| Compound | Symmetry | Case | Method | Remark | Result | experimental value |
|---|---|---|---|---|---|---|
| copper aluminium ditelluride | Amm2 | - | rev-vdW-DF2 | - | calculated bandgap 0.00 eV | CuAlTe2 (I-42d): band gap 2.06 eV |
| Sn3GeO8 | C2/m | -2.4% uniaxial strain parallel to [010] | rigid-ion Morse (force field) | - | mean atomic volume 11.2 Å³/atom | - |
| Cd6S2Se3Te | P31m | +2.4% uniaxial strain along [0001], other dimensions held | PBEsol | - | energy difference ΔE with respect to the unstrained lattice 3.615 meV per atom; stress along the uniaxial loading direction (positive for tension) 1.977 GPa | - |
| Pb2TiTaO6 | P4/mmm | +1.6% uniaxial strain along [110] | MACE-MPA-0 (machine-learned potential) | - | energy difference ΔE with respect to the unstrained lattice 1.960 meV per atom; stress along the uniaxial loading direction (positive for tension) 2.969 GPa | - |
| NiCo6Fe2Si3 | I4/mmm | - | MACE-MPA-0 (machine-learned potential) | - | C44 142.7 GPa; ν_VRH 0.359; isotropic aggregate VP 6.550 km s⁻¹; transverse elastic wave velocity in the polycrystal 3.070 km s⁻¹; Debye temperature (elastic) 463.2 K | - |
| Li2MgHg | Fm-3m | - | PBEsol | without LO-TO splitting | highest optical phonon frequency at Γ 415 cm^-1 | - |
| Ag5FCl4 | I4/mmm | - | PBEsol | - | mass per unit volume 5.696 g/cm3; average nearest-neighbor distance 2.510 Å; cell parameter a 8.863 Å; c 5.197 Å; average Cl-site bond length (5 nearest neighbors) 2.650 Å | - |
| rocksalt argentous fluoride | - | +1.2% uniaxial strain parallel to [001] | PBEsol | doubtful | mean density of states in a window of roughly ±0.2 eV centred on EF 0.233 states/eV per atom | - |
| SnAl2Ga2O8 | C2/m | +2% uniaxial strain parallel to [001] | mBJ | - | effective mass of electrons 0.43 m0 | - |
| 1T-stannic selenide | - | uniaxial [1-100] strain of +3%, laterally clamped | PBE+D3(BJ) | without LO-TO splitting | highest optical phonon frequency at Γ 233 cm^-1 | - |
| ScLiSTe | Pmm2 | - | PET-OMat-S (machine-learned potential) | - | E_form -1.32 eV/atom | - |
| Fe3OsY11 | Fm-3m | - | PBE | - | cell parameter a 14.47 Å | - |